Simulation summary

crystal; space group; case; method; volume [Å³/atom]; lab value
SiI3F; Pnma; under an applied pressure of 4.5 GPa; r2SCAN+rVV10; 29.0; -
VCo4Al3; P4/mmm; -; PBEsol; 11.4; -
PbMgSSe; R3m; R3m ordered phase, 25% dissimilar pairs; HSE06; 23.3; -
TiMoTaC3; P3m1; -; MACE-MPA-0 (machine-learned potential); 10.6; -
Mo4CrMn3; P4/mmm; -; PBEsol; 13.0; -
HfTiV2N4; Pmm2; -0.8% uniaxial strain along [001]; PET-OMat-S (machine-learned potential); 9.8; -
C4H5N3O2; P1; uniaxial strain ε = -1.5% along [100]; rVV10; 9.3; unstrained C4H5N3O2 (P1): volume 9.69 Å³/atom (105 K, diffraction)
SrHg2InBi; C2/m; -; r²SCAN; 29.5; -
Fe2NiB; I-4; -; PET-OMat-S (machine-learned potential); 9.6; -
TiTaCo4Pt2; Pmm2; -; PBEsol; 12.7; -
CSe2; P4_2/mnm; under an applied pressure of 2 GPa; r2SCAN+D4; 25.4; -
AlMo; I4_1/amd; -; PBEsol; 14.7; -
Ag4WO5; I4/m; -; PBEsol; 13.3; -
Mo3Al4; I4/mmm; -; SevenNet-l3i5 (machine-learned potential); 15.2; -
Zr4Pd4In2BiSb; I-4; +1.5% biaxial strain in the (001) plane; PET-OMAD-S (machine-learned potential); 21.5; -
Ru2NiAl2; I4mm; -1.2% uniaxial strain along [001]; r²SCAN; 12.8; -
C8H12N4; P-1; -; PET-OMAD-S+D3(BJ) (machine-learned potential); 9.1; volume 9.86 Å³/atom (183 K, diffraction)
TbPtC2; Amm2; +2% uniaxial strain along [100]; PET-OMat-S (machine-learned potential); 14.1; -
VPt4Si5; P3m1; +1.6% biaxial strain in the (0001) plane; PET-OMat-S (machine-learned potential); 16.7; -
ordered ZrCuGe0.5Si0.5Sb; P-4m2; -; PBEsol; 17.9; -
YbOCl; R-3m; -; HSE06+D3; 18.2; -
PbAl2ZrO6; R32; -; r²SCAN; 10.5; -
Ti2ZrSe5Te; P3m1; +3% biaxial strain parallel to (0001); rev-vdW-DF2; 24.5; -
Zr2Ni3Si4; P-3m1; -; r²SCAN; 15.4; -
ordered Sn0.25Ge0.75; R3m; under an applied pressure of 1 GPa; PET-OMat-S (machine-learned potential); 26.5; -
ZnGa2SiO6; P-6m2; under an applied pressure of 4 GPa; r2SCAN+D3(BJ); 10.0; -
Li3YAs2; P-3m1; -; HSE12; 17.3; -
Fe2Ni; Immm; -; PBEsol; 11.0; -
AgCu4CoSn2; Pmm2; -2% biaxial strain in the (010) plane; PBEsol; 14.1; -
HfCuPb; P6_3/mmc; -; HSE06; 19.2; -
Ti3Co2PtSi3; Cm; uniaxial strain ε = +2% along [001]; PBEsol; 14.6; -
LiO; P6_3/mmc; starting prototype: wurtzite; PBEsol; 9.4; -